According to GGA-PBEsol, ordered Mg$_{0.5}$Hg$_{0.5}$Se in P-4m2, tetragonal (+3.6% biaxial strain in the (001) plane) has a volume of 27.8 Å³/atom. According to SCAN, NiZnAl in P4$_2$/mmc, tetragonal has a volume of 14.4 Å³/atom. Measurements on unstrained Mo (Im-3m) find a volume of 15.57 Å³/atom (diffraction). At the LDA level, Mo (molybdenum) (+0.8% biaxial strain in the (111) plane) shows a volume of 15.2 Å³/atom. At the WC level, Ba2RhNbO6 in Fm-3m shows a volume of 13.1 Å³/atom. At the SCAN level, TiAg$_2$In in Fm-3m, cubic shows a volume of 17.7 Å³/atom. At the LDA level, InGa$_2$AlAs$_4$ in Cm, monoclinic shows a volume of 23.5 Å³/atom. According to PET-OMAD-S (machine-learned potential), Sr$_6$TiO$_8$ in Fm-3m, cubic has a volume of 16.4 Å³/atom. As measured, LiO3 (Imm2) has a volume of 9.78 Å³/atom (diffraction). At the r²SCAN level, LiO$_3$ (lithium ozonide) in Imm2, orthorhombic shows a volume of 9.3 Å³/atom. Experimentally, CdCN2 (R-3m) has a volume of 13.10 Å³/atom (diffraction). According to r²SCAN, CdCN$_2$ (cadmium carbodiimide) in I-4m2, tetragonal has a volume of 16.7 Å³/atom. At the SCAN+rVV10 level, Pt5Cu in P-62m shows a volume of 14.3 Å³/atom. As measured, SiC (P3m1) at ambient pressure has a volume of 10.34 Å³/atom (diffraction). At the r²SCAN level, 15R-carborundum (at 10 GPa) shows a volume of 9.9 Å³/atom. Experiment gives MgMoN2 (P63/mmc) at ambient pressure a volume of 9.68 Å³/atom (298 K, diffraction). At the AM05 level, layered hexagonal MgMoN$_2$ (at 12 GPa) shows a volume of 9.3 Å³/atom. According to rVV10, Cd3InAlS6 in R3m has a volume of 24.2 Å³/atom. Experimentally, unstrained K2Te (Fm-3m) has a volume of 45.15 Å³/atom (diffraction). According to SCAN, antifluorite dipotassium telluride (+4.5% uniaxial strain along [001]) has a volume of 45.5 Å³/atom. At the SevenNet-l3i5 (machine-learned potential) level, Li$_2$LaRhO$_4$ in P2/m, monoclinic shows a volume of 12.1 Å³/atom. At the rVV10 level, ScFBrI in R3m, rhombohedral shows a volume of 23.6 Å³/atom. At the SevenNet-l3i5 (machine-learned potential) level, MgCdTe2 in Pmn21 shows a volume of 35.5 Å³/atom. Experiment gives AgGaO2 (Pna21) a volume of 13.59 Å³/atom (293 K, diffraction). According to HSE, α-AgGaO2 in R-3m has a volume of 12.0 Å³/atom. At the LDA level, LiN$_3$ (lithium azide) in C2/m, monoclinic shows a volume of 9.9 Å³/atom. At the r²SCAN level, Y$_6$Pt$_3$Al$_2$Ga in C2, monoclinic shows a volume of 23.2 Å³/atom. In experiments on MnP (Pnma), the volume is 12.34 Å³/atom (diffraction). According to HSE, MnP (manganese monophosphide) in Cmcm, orthorhombic has a volume of 11.0 Å³/atom. According to HSE03, Y$_2$PtAl in Amm2, orthorhombic has a volume of 23.5 Å³/atom. At the SG4 level, YNiC$_2$ in Amm2, orthorhombic shows a volume of 11.8 Å³/atom. According to r²SCAN, Al$_2$B$_5$N$_6$P in R3m, rhombohedral (+3% biaxial strain in the (0001) plane) has a volume of 8.4 Å³/atom.